How well do first-principles methods describe Cs3AlGe2O7 (C2/c)?

### Volume
| source | value | notes |
|---|---|---|
| measured | 19.47 Å³/atom | diffraction |
| r2SCAN+rVV10 | 19.21 Å³/atom | calculated |
| DFT-r2SCAN | 19.74 Å³/atom | calculated |